compound	symmetry	system	method	remark	result	experiment
orthorhombic NbWRuCo5	Pmm2	-	WC	-	density of states within about 0.4 eV of the Fermi level 0.965 states/eV per atom	-
tetragonal Nb4BSi	P4/mcc	substitutional tungsten impurity at the niobium site (W_Nb), 1 in every 16 substituted	r2SCAN+SOC	doubtful: the cells may differ in a second way, such as a distortion that only some of them made, so their differences needn't come from the stated change	substitution energy 0.46 eV	-
Ti2TaW2N5	P3m1	P substituting for N (next to 3 Ta and 3 Ti), 1 in 20	r2SCAN+SOC	doubtful: it includes the strain energy of another functional's geometry	substitution energy 3.48 eV	-
orthorhombic MoSSe	Pnnm	-	TASK	-	calculated band gap 1.26 eV	MoSSe (P3m1): optical gap = 1.78 eV (film, 1 layer, 0 K, photoluminescence of the neutral exciton)
monoclinic HPbOI	C2/m	neutral iodine-site vacancy (V_I), 32-site supercell	r2SCAN+rVV10	-	mean outward shift of the defect site's first shell of neighbours 0.075 Å; largest shift of a host atom 0.101 Å	-
tetragonal Co4CuAl5	P4/mmm	(101) face, film thickness 11.1 Å	HSE12s	doubtful	work function 3.97 eV	-
tetragonal Ni5GeS2	I4/mmm	-	rVV10	-	density of states within about 0.4 eV of the Fermi level 0.648 states/eV per atom	-
hexagonal NbCu2	P6/mmm	-	PBEsol	-	density of states within about 0.2 eV of the Fermi level 0.303 states/eV per atom; mean Fermi velocity 5.499 10⁵ m/s	-
trigonal InGa5Sb6	P3m1	neutral gallium-site vacancy (V_Ga) (site 5 of 5), pure-element reservoirs, 36-atom supercell	r2SCAN+D4	doubtful	formation energy 2.26 eV	-
monoclinic HfZrW2C4	C2/m	-	optB88-vdW	-	density of states within about 0.4 eV of the Fermi level 0.295 states/eV per atom	-
cubic LaYAl2	Fm-3m	substitutional zinc impurity at the aluminum site (Zn_Al), 1 in every 16 substituted	r2SCAN	-	lattice constant a 7.409 Å; mean distance from the doped site to its 8 nearest neighbours 3.182 Å; change in volume per atom -0.113 %	-
cubic Ta3V	Fm-3m	(110) face, film thickness 9.1 Å	r2SCAN	-	surface energy 2.47 J/m²	-